Calculated properties

* Y5AsTe4 in I4/mmm: r²SCAN+rVV10 mean atomic volume 28 Å³ per atom
* ScTi4Ni4CuGe5 in Imm2: DFT-HSE06 mean atomic volume 15 Å³ per atom
* pyrochlore lead pyrotantalate: r²SCANh mean atomic volume 14 Å³ per atom
* LiBa2InTe3 in P63mc: r²SCAN+rVV10 mean atomic volume 36 Å³ per atom
* LiZrTe2 in P-3m1: r²SCAN+D4 mean atomic volume 25 Å³ per atom
* In2Te3S2 in C2/m: r²SCAN+rVV10 mean atomic volume 30 Å³ per atom
* Cr2Os7C in P-6m2: DFT-r2SCAN mean atomic volume 13 Å³ per atom
* TlCuThTe3 in Cmcm: r²SCAN+rVV10 mean atomic volume 32 Å³ per atom
* PtCuBe2 in Fm-3m: r²SCAN+rVV10 mean atomic volume 10 Å³ per atom
* Al2WCN2 in R3m: DFT-r2SCAN mean atomic volume 11 Å³ per atom
* Be4TeSe3 in P-43m: DFT-r2SCAN mean atomic volume 19 Å³ per atom
* SrHf3C2N2 in R-3m: DFT-r2SCAN mean atomic volume 13 Å³ per atom
* Ti2NbWC4 in P63/mmc: DFT-r2SCAN mean atomic volume 10 Å³ per atom
* Cu2MnTe2 in R-3m: HSE06+D3 mean atomic volume 21 Å³ per atom
* K4Sr3Bi(CO3)4SeF3 in Pmm2: rev-vdW-DF2 mean atomic volume 17 Å³ per atom
* AgPa3O2N4 in R-3m: DFT-r2SCAN mean atomic volume 15 Å³ per atom
* B9C2N9 in P1: rev-vdW-DF2 mean atomic volume 9 Å³ per atom
* ZrSn7O16 in P2/m: DFT-HSE06 mean atomic volume 12 Å³ per atom
* ScZrV2O6 in R3: DFT-r2SCAN mean atomic volume 11 Å³ per atom
* Mn2PdO6 in Pnnm: r²SCAN+U mean atomic volume 10 Å³ per atom
* double perovskite tricalcium tungstate: r²SCANh mean atomic volume 13 Å³ per atom [measured: volume 12.91 Å³/atom (diffraction)]
* In2TaSe2 in R3m: DFT-r2SCAN mean atomic volume 24 Å³ per atom
* Ba2ZnSbO6 in Fm-3m: r²SCAN+rVV10 mean atomic volume 14 Å³ per atom
* SrLaNb2O3N3 in Pm: DFT-HSE06 mean atomic volume 13 Å³ per atom
* NaSn2S4 in R-3m: DFT-r2SCAN mean atomic volume 23 Å³ per atom
* Ag2VO2(AsO4) in P-1: r²SCAN+rVV10 mean atomic volume 13 Å³ per atom
* Pt2HfO6 in P42/mnm: DFT-r2SCAN mean atomic volume 12 Å³ per atom
* Ta3V5O20 in P1: r²SCAN+U mean atomic volume 14 Å³ per atom
* Sr7LaPt2 in C2/m: DFT-r2SCAN mean atomic volume 46 Å³ per atom
* Tl2AgAl3Si3O12 in Cc: DFT-r2SCAN mean atomic volume 18 Å³ per atom
* ScNb4Te4 in I4/m: r²SCAN+rVV10 mean atomic volume 22 Å³ per atom
* Nd2PdPtO5 in P42/m: DFT-r2SCAN mean atomic volume 14 Å³ per atom